DFT (PBEsol) predicts that 3R-calcium disilicide in R-3m, no. 166 has a ΔE_f of -0.41 eV per atom. When CaSi2 (6-layer polytype, R-3m) is measured, the formation enthalpy is -113.4 kJ/mol (powder, 298 K, Knudsen effusion mass spectrometry and microbalance).
DFT (r2SCAN) gives WMoGe2Si2 in Cmmm, no. 65 (remark: doubtful: it includes the strain energy of another functional's geometry) a ΔE_f of -0.15 eV per atom.
DFT (r2SCAN) gives ZrTiGe2Si2 in C2, no. 5 a ΔE_f of -0.45 eV per atom.
vdW-DF2 predicts that molybdomenite (lead(II) selenite) has a ΔE_f of -1.03 eV per atom. When it is measured, the formation enthalpy is -127.3 kcal/mol (298 K).
DFT (PBEsol) predicts that PtPd2NiSi3Ge in Pm, no. 6 has a ΔE_f of -0.59 eV per atom.
DFT (LDA) predicts that BaSrHfSnO6 in I-4, no. 82 (remark: doubtful: it includes the strain energy of another functional's geometry) has a ΔE_f of -3.16 eV per atom.
DFT (PBE) predicts that nickel monohydride in Fm-3m, no. 225 has a ΔE_f of -0.04 eV per atom. In experiments on NiH (Fm-3m), the formation enthalpy is -4.4 kJ/mol.
DFT (LDA) predicts that MnS in Fm-3m (remark: not the ground state) has a ΔE_f of -0.48 eV per atom. In experiments on MnS (amorphous), the formation enthalpy is -213.8 kJ/mol (298 K, pink form).
DFT (LDA) gives Bi8Te3Se3 in C2/m, no. 12 a ΔE_f of -0.19 eV per atom.
SevenNet-l3i5 (machine-learned potential) predicts that baddeleyite (zirconium(IV) oxide) has a ΔE_f of -3.35 eV per atom. When ZrO2 (P21/c) is measured, the formation enthalpy is -263.1 kcal/mol (monoclinic, 298 K).
DFT (LDA) predicts that Si2CGe in Pmn2_1, no. 31 (remark: doubtful: it includes the strain energy of another functional's geometry) has a ΔE_f of 0.24 eV per atom.
DFT (r2SCAN) gives InGa3Sb4 in Amm2 a ΔE_f of -0.21 eV per atom.
PBE+D2 gives In3Ga2AlP6 in Pm (remark: doubtful: it includes the strain energy of another functional's geometry) a ΔE_f of -0.24 eV per atom.
DFT (LDA) gives 4H-SiC in P63mc (remark: doubtful: it includes the strain energy of another functional's geometry) a ΔE_f of -0.25 eV per atom. In the lab, it shows a formation enthalpy of -66.6 kJ/mol (4H).
PET-OMat-S (machine-learned potential) gives InSb in Pa-3 a ΔE_f of -0.04 eV per atom. In the lab, InSb (zincblende, F-43m) shows a formation enthalpy of -30.5 kJ/mol, or -0.158 eV/atom (300 K).
PET-OMat-S (machine-learned potential) predicts that PdNiSi2 in Pmc2_1, no. 26 has a ΔE_f of -0.49 eV per atom.
DFT (PBE) gives Al2Ru in Fm-3m (remark: doubtful: it includes the strain energy of another functional's geometry) a ΔE_f of -0.30 eV per atom.
DFT (r2SCAN) predicts that BAl3P4 in Cc, no. 9 has a ΔE_f of -0.52 eV per atom.
SevenNet-l3i5 (machine-learned potential) gives Pb2SSe in P4/nmm, no. 129 a ΔE_f of -0.55 eV per atom.
DFT (PBE) gives ditantalum pentoxide in Cmmm, no. 65 (remark: doubtful: it includes the strain energy of another functional's geometry) a ΔE_f of -2.80 eV per atom. In experiments on Ta2O5 (phase not stated), the formation enthalpy is -2089.2 kJ/mol, or -3.0933 eV/atom.
PBE+D3 gives Mg2CdHgI8 in Pm, no. 6 (remark: doubtful: it includes the strain energy of another functional's geometry) a ΔE_f of -0.96 eV per atom.
DFT (PBE) gives NaCl-type scandium monobismuthide (remark: doubtful: it includes the strain energy of another functional's geometry) a ΔE_f of -0.67 eV per atom.
DFT (PBEsol) predicts that cadmium tin diphosphide chalcopyrite has a ΔE_f of -0.09 eV per atom. Measurements on it find a formation enthalpy of -89.8 kJ/mol.
DFT (PBEsol) gives W3MoSi8 in Cmmm a ΔE_f of -0.49 eV per atom.
DFT (r2SCAN) gives CaAgAs in P-62m, no. 189 (remark: doubtful: it includes the strain energy of another functional's geometry) a ΔE_f of -0.89 eV per atom.
DFT (PBE) predicts that Sn3SiSSe7 in P1 has a ΔE_f of -0.35 eV per atom.
rSCAN gives Cd2HgZnS4 in P3m1 a ΔE_f of -0.70 eV per atom.
DFT (r2SCAN) gives hexagonal gallium monosulfide (remark: doubtful: it includes the strain energy of another functional's geometry) a ΔE_f of -0.78 eV per atom. When it is measured, the formation enthalpy is -210 kJ/mol, or -1.09 eV/atom (298 K, thermochemical tables).
WC predicts that molybdic anhydride-II in P2_1/m, no. 11 (remark: doubtful: it includes the strain energy of another functional's geometry) has a ΔE_f of -1.93 eV per atom. In experiments on MoO3 (orthorhombic MoO3 type, Pnma), the formation enthalpy is -180.3 kcal/mol (298 K).
DFT (PBEsol) gives Sn2GeW3O15 in Cm, no. 8 a ΔE_f of -1.85 eV per atom.
DFT (PBEsol) predicts that Nb4N5 in I4/m, no. 87 has a ΔE_f of -1.28 eV per atom.
PET-OMat-S (machine-learned potential) gives CoNi2Al3 in P2_1/m, no. 11 a ΔE_f of -0.63 eV per atom.